Crystal, Symmetry, System, Functional, Average volume per atom [A^3/atom], measured
CoNi2Si6, Immm, -1.5% biaxial strain in the (001) plane, GFN1-xTB (tight binding), 14.2, -
Pb₂SnI₆, "P3̄m1, #164", (0001) plane strained biaxially by +3%, r2SCAN+rVV10, 43.0, -
ε-Ni₃N, -, (0001) plane strained biaxially by +1%, PBE+rVV10L, 9.9, -
ZnCdNF, "P3m1, #156", under an applied pressure of 5 GPa, PBEsol, 13.9, -
RbNiP₃O₉, "P6̄c2, #188", -, PBE+U, 14.1, -
YGa₂, "P6/mmm, #191", +1.5% [0001] uniaxial strain, MACE-MPA-0 (machine-learned potential), 21.3, unstrained YGa2 (P6/mmm): volume 21.10 Å³/atom (diffraction)
MgAu₂PbSn₂, "R3m, #160", -, PBEsol, 24.3, -
ordered Zr₀.₅Ti₀.₅Si, "Pmmm, #47", -, PBE, 16.4, -